Calculated properties

[r²SCAN] SrLa2NiTe5 [P1] (remark: the magnetic order is undecided): largest local moment = 1.09 μB, saturation magnetic polarisation J_s = 0.04 T, magnitude of the spin polarisation of the Fermi-level density of states = 49 %
[r²SCAN] ScRhP [P4/nmm]: calculated VBM–CBM gap = 0.0 eV
[r²SCAN] Ta6GeBi [P-1]: theoretical density = 14.53 g/cm³, energy relative to competing phases = 44 meV atom⁻¹, cohesion energy = 6.86 eV per atom, electronic density of states at the Fermi level N(E_F) = 0.67 per eV per atom
[r²SCAN] Ti2TaC [P2_1/m]: net magnetic moment μ = 0.0 Bohr magnetons per atom
[r²SCAN] BaCoN [Cmcm]: bulk modulus B_0 = 54 GPa
[a learned potential, at 300 K with vibrations, on a structure that the potential relaxed and DFT didn't] GeO2 [P2_1/c]: V(300 K) from an ML potential including phonons = 9.09 Å3/atom [expt.: GeO2 (P42/mnm): volume 9.23 Å³/atom (diffraction)]
[r²SCAN] Hf3Si5 [Cmcm], no spin: theoretical density = 8.58 g/cm³, cohesion energy = 5.94 eV per atom, electronic density of states at the Fermi level N(E_F) = 0.198 per eV per atom
[HSE06] Be4CN4 [P-43m]: calculated smallest direct gap = 3.90 eV
[r²SCAN+U] Mg2Pd3Ti2O12 [P-1]: net magnetic moment μ = 0.0 Bohr magnetons per atom
[r²SCAN] Nb2N3 [Immm]: heat of formation = -1.1 eV per atom
[r²SCAN+rVV10] RhZrSbSe5 [Pm]: heat of formation = -0.8 eV per atom
[r²SCAN+rVV10] RbPbCl3 [I4mm]: heat of formation = -1.7 eV per atom
[r²SCAN+rVV10] Li3Ba2EuBi3 [P6_3/mcm]: bulk modulus B_0 = 31 GPa
[r²SCAN] BaMgGe [P4/nmm]: heat of formation = -0.6 eV per atom
[r²SCAN+rVV10] RhNb2O7 [Pnna]: theoretical density = 5.81 g/cm³, energy relative to competing phases = 84 meV atom⁻¹, cohesion energy = 6.20 eV per atom, electronic density of states at the Fermi level N(E_F) = 0.15 per eV per atom
[r²SCAN+rVV10] BaSn2Sb2 [R-3m]: net magnetic moment μ = 0.0 Bohr magnetons per atom